DFT results

| compound | symmetry | case | theory | remark | result | experiment |
|---|---|---|---|---|---|---|
| KLaS2 | R-3m | +1.5% uniaxial strain along [1-100] | r2SCAN meta-GGA | - | strain energy 1.429 meV per atom; σ_uniaxial (tensile > 0) 1.056 GPa | - |
| AgF2H | P63/mmc | +4.5% shear strain between [1-100] and [0001] | DFT (PBEsol) | - | strain energy 0.317 meV per atom; σ_shear 0.168 GPa | - |
| ordered MoGe0.5Sn0.5 | R-3m | - | DFT (PBEsol) | - | lowest optical-branch frequency at the BZ center (negative for an imaginary mode) -40.37 cm⁻¹ | - |
| CaYC4 | Cmmm | - | HSE06 hybrid DFT | - | atomic volume 14.5 Å³/atom | - |
| SrCu2Al3 | P6/mmm | on the lattice of SrAg2Al3 | r2SCAN meta-GGA | - | theoretical band gap Eg 0.00 eV | - |
| Mg4Sc4ZnCu | Cmmm | - | DFT (PBEsol) | doubtful: it relaxed to a cell whose proportions differ from the given one's by over 8% | atomic volume 20.6 Å³/atom | - |
| LiSrP | P-6m2 | -2.4% biaxial strain in the (11-20) plane | CHGNet 0.3.0 (machine-learned potential) | without LO-TO splitting | maximum zone-center phonon frequency (no LO-TO splitting) 399 cm⁻¹ | - |
| Ca4ZnO5 | I4 | - | DFT (PBEsol) | without LO-TO splitting | maximum zone-center phonon frequency (no LO-TO splitting) 440 cm⁻¹ | - |
| MgPb3S4 | P3m1 | - | GLLB-SC | - | hole conductivity effective mass (directional harmonic mean) 0.922 m_e | - |
| LaSeO3F | P-1 | - | SevenNet-0 (machine-learned potential) | - | bulk elastic modulus 41 GPa | - |
| half-Heusler ZrCoBi | - | +1% uniaxial strain along [110] | PET-MAD-S 1.6 (machine-learned potential) | - | isotropic average of the lattice thermal conductivity tensor at 300 K 14.91 W m⁻¹ K⁻¹; directionally averaged lattice thermal conductivity at 300 K without isotope scattering 15.16 W m⁻¹ K⁻¹ | unstrained ZrCoBi (F-43m): thermal conductivity 9 W/(m K) (polycrystal, 295 K, less the electrons' part) |
| InGa3AlN5 | R3m | - | SevenNet-l3i5 (machine-learned potential) | - | lowest optical-branch frequency at the BZ center (negative for an imaginary mode) 67.50 cm⁻¹ | - |
| Au2C | P63/mmc | - | r2SCAN meta-GGA | - | density of electronic states g(E) within roughly 0.2 eV on either side of the Fermi level 0.379 states/eV per atom | - |
| ZrAuAl | P63mc | - | r2SCAN meta-GGA | - | ρ0 × λ (∥ c) 48.22 10⁻¹⁶ Ω m² | - |
| Sr2AuAs | R-3m | - | HSE06 hybrid DFT | - | theoretical band gap Eg 0.64 eV | - |
| ordered Zr0.25Ti0.75Ag | P4mm | - | HISS | - | density of electronic states g(E) within roughly 0.2 eV on either side of the Fermi level 0.445 states/eV per atom | - |
| Sb2SSeTe | P21/m | +2% biaxial strain in the (010) plane | r²SCAN+D3(BJ) | - | lowest optical-branch frequency at the BZ center (negative for an imaginary mode) 31.10 cm⁻¹ | - |
| KHClI | Pm | - | r²SCAN+SOC | - | ΔEf -1.17 eV atom⁻¹ | - |
| Cd3Hg3Se2Te4 | Cm | -1.2% uniaxial strain along [010] | CAM-B3LYP | - | theoretical band gap Eg 3.00 eV | - |
| CsRb2KI4 | Cmmm | - | HSE06 hybrid DFT | - | effective mass of electrons 0.35 m_e | - |
| InGaSTe | P-3m1 | -1% biaxial strain in the (0001) plane | BEEF-vdW | without LO-TO splitting | maximum zone-center phonon frequency (no LO-TO splitting) 263 cm⁻¹ | - |
| HfGe3O8 | Pm | - | HSE06+BSE | - | Eb (lowest direct exciton) 0.926 eV; photon energy of the first optically allowed exciton resonance 4.304 eV; n(589 nm) with excitonic effects 1.882 | - |
| ordered Mo1.5W0.5N | Pmm2 | -1% uniaxial strain along [001] | PET-OMat-S (machine-learned potential) | - | atomic volume 12.1 Å³/atom | - |
| TiRu3 | P63/mmc | - | r²SCAN+SOC | - | ΔEf -0.23 eV atom⁻¹ | - |